First-principles data

Ag₂VO₂(AsO₄) (P1̄, #2) by GW (G₀W₀@r2SCAN) -> computed band gap 3.2 eV
Ba₃Cu₂RuO₉ (P3̄m1, #164) by DFT (r2SCAN) -> computed band gap 0.0 eV
BaAg₂Pa₂S₇ (I4/mmm, #139) by hybrid DFT (HSE06) -> computed band gap 0.9 eV
Ba₉Ca₃La₄Fe₈O₃₀ (P1, #1) by hybrid DFT (HSE06) -> computed band gap 3.8 eV
tetragonal yttrium niobate by hybrid DFT (HSE06) -> computed band gap 5.5 eV; vs observed: YNbO4 (C2/c): band gap 4.1 eV (powder, absorption edge and luminescence excitation)
C₂₀H₁₈N₄O₁₂S₂ (P1̄, #2) by hybrid DFT (HSE06) -> computed band gap 3.5 eV
Ni2MnSi (Fm-3m) by DFT (r2SCAN) -> computed band gap 0.0 eV
SrFeAuP (P4/nmm) by hybrid DFT (HSE06) -> computed band gap 0.0 eV
K₃Na₃MgCl₈ (R3̄m, #166) by hybrid DFT (HSE06) -> computed band gap 6.5 eV
NaLi₂Np₂O₇ (I4/mmm, #139) by hybrid DFT (HSE06) -> computed band gap 0.0 eV
C₄H₁₄CdCl₂N₂O₅S (P2₁, #4) by hybrid DFT (HSE06) -> computed band gap 5.9 eV
IrPt₆Cu (I4/mmm, #139) by hybrid DFT (HSE06) -> computed band gap 0.0 eV
ordered Cu₄Te₀.₅S₂.₅ (F4̄3m, #216) by DFT (r2SCAN) -> computed band gap 0.0 eV
metaboric acid (HBO₂) (P2₁/c, #14) by r2SCAN+rVV10 -> computed band gap 7.2 eV
AgVO3 (P21/m) by hybrid DFT (HSE06) -> computed band gap 2.9 eV
Ce(TeO₃)₂ (P2₁/c, #14) by DFT (r2SCAN) -> computed band gap 1.6 eV